formula; space group; method; remark; highest-frequency Γ mode without LO–TO splitting [cm⁻¹]; experimental value
AlIn2PAs2; No. 8; PET-MAD-S 1.6+D3(BJ) (machine-learned potential); without LO-TO splitting; 411; -
ZnSiO3; No. 12; DFT-PBEsol; without LO-TO splitting; 908; -
ordered Hf1.5Ti0.5N; No. 38; DFT-PBEsol; without LO-TO splitting; 582; -
AuAg6 intermetallic; No. 148; PET-OMat-S (machine-learned potential); without LO-TO splitting; 145; -
Ta2W2Mo intermetallic; No. 107; DFT-PBE; without LO-TO splitting; 242; -
WSi3C4; No. 156; DFT-PBE; without LO-TO splitting; 818; -
SnSi2Ge3; No. 156; DFT-PBEsol; without LO-TO splitting; 389; -
PdNiSi2 (palladium nickel silicide); No. 11; DFT-PBE; without LO-TO splitting; 380; -
Fe4Ni3 intermetallic; No. 12; MACE-MPA-0 (machine-learned potential); without LO-TO splitting; 273; -
Ga2Al3P4As; R3m; PET-OMAD-S (machine-learned potential); without LO-TO splitting; 449; -
Ta2NbC3 (tantalum niobium carbide); No. 71; PET-OMAD-S (machine-learned potential); without LO-TO splitting; 652; -
PdPtGeSi; No. 11; PET-OMat-S (machine-learned potential); without LO-TO splitting; 352; -
NiPtGeSi; No. 25; DFT-PBEsol; without LO-TO splitting; 390; -
IrNiGeSi; Pmc21; PET-OMat-S (machine-learned potential); without LO-TO splitting; 368; -
Co2PBr; No. 187; MACE-MPA-0 (machine-learned potential); without LO-TO splitting; 271; -
Ni2AlAs (nickel aluminum arsenide); No. 26; MACE-MPA-0 (machine-learned potential); without LO-TO splitting; 309; -
Ca3S2Se; P-6m2; DFT-PBEsol; without LO-TO splitting; 320; -
AgInBi intermetallic; No. 44; PET-OMat-S (machine-learned potential); without LO-TO splitting; 105; -
ordered In0.4Ga0.2Al0.4As; No. 8; PET-MAD-S 1.6 (machine-learned potential); without LO-TO splitting; 353; -
NbRu2Al intermetallic; No. 123; MACE-MPA-0 (machine-learned potential); without LO-TO splitting; 350; -
Pb3SSeTe; P3m1; PET-OMAD-S (machine-learned potential); without LO-TO splitting; 176; -
Ti4CN3; No. 123; DFT-PBEsol; without LO-TO splitting; 635; -
MnCoPtNi intermetallic; No. 25; SevenNet-0 (machine-learned potential); without LO-TO splitting; 239; -
GaAgAsBr; No. 9; SevenNet-0 (machine-learned potential); without LO-TO splitting; 239; -
Nb2V2CN3; Imm2; MACE-MPA-0 (machine-learned potential); without LO-TO splitting; 578; -
ordered Sn0.75Ge0.25Se2; No. 10; MACE-MPA-0+D3(BJ) (machine-learned potential); without LO-TO splitting; 213; -
ordered W0.5Mo0.5Si2; No. 12; DFT-PBE; without LO-TO splitting; 429; -
ordered In0.5Ga0.5Sb; No. 156; PET-OMAD-S (machine-learned potential); without LO-TO splitting; 197; -
MnFe2 intermetallic; No. 164; MEAM (force field); without LO-TO splitting; 256; -
ScVAl2; Pmmm; MACE-MPA-0 (machine-learned potential); without LO-TO splitting; 297; -
CdHgZnS3 (cadmium mercury zinc sulfide); No. 44; DFT (LDA); without LO-TO splitting; 307; -
ordered In0.4Ga0.6As; No. 5; PET-OMat-S (machine-learned potential); without LO-TO splitting; 241; In0.4Ga0.6As (alloy, F-43m): highest zone-centre phonon 260 cm⁻¹ (far-infrared reflectivity)